Simulation summary

Calculations on BaPtSeO6 (P312) with HSE06 yield a calculated band-gap energy of 3.8 eV.

Calculations on Mg3Ga2O6 (R3m) (-1.6% biaxial strain in the (0001) plane) with r2SCAN yield a calculated band-gap energy of 3.5 eV.

Calculations on anatase-type ZrO2 (I41/amd) with HSE06 yield a calculated band-gap energy of 5.6 eV. As measured, ZrO2 (monoclinic, P21/c) has a band gap of 5.83 eV (direct).

Calculations on Zn$_2$Hg$_3$Te$_5$ (R3m, no. 160) with HSE06 yield a calculated band-gap energy of 0.6 eV.

With GW (G0W0@HSE06), we obtain for BaSeI (Immm, no. 71) a calculated band-gap energy of 4.1 eV.

With HSE06, we obtain for FeCr$_3$Mo$_2$ (R-3m, no. 166) (+3% uniaxial strain along [11-20], other dimensions held) a calculated band-gap energy of 0.0 eV.

Calculations on GaIn$_2$N$_3$ (P-3m1, no. 164) with PBEsol0 yield a calculated band-gap energy of 1.9 eV.

With RS-DDH, we obtain for Mg$_2$Sb$_2$S$_4$BrCl (Cm, no. 8) a calculated band-gap energy of 2.9 eV.

Calculations on Au3AlGa2Se6 (C2/m) with PBEsol yield a calculated band-gap energy of 0.2 eV.

With HSE06, we obtain for InZn$_2$ (Pmmn, no. 59) a calculated band-gap energy of 0.0 eV.

With OFR2, we obtain for Zn$_4$Cd$_2$Se$_3$Te$_3$ (P3m1, no. 156) a calculated band-gap energy of 0.3 eV.

With HSE06+D3, we obtain for Ga$_2$Mg$_2$S$_5$ (P-3m1, no. 164) a calculated band-gap energy of 2.4 eV.

Calculations on ZnSnO3 (Pnma) with LDA yield a calculated band-gap energy of 1.4 eV. As measured, ZnSnO3 (R-3) has an optical gap of 3.7 eV (at an unstated temperature, by optical absorption).

With HSE06, we obtain for Y$_2$S$_2$Se (Immm, no. 71) a calculated band-gap energy of 2.8 eV.

With PBEsol, we obtain for Sn$_2$AlYMg (P3m1, no. 156) (on the lattice of MgYAlGe2) a calculated band-gap energy of 0.0 eV.

With RS-DDH, we obtain for MoN2 (P63/mmc) (+2.4% uniaxial strain along [1-100], other dimensions held) a calculated band-gap energy of 1.3 eV.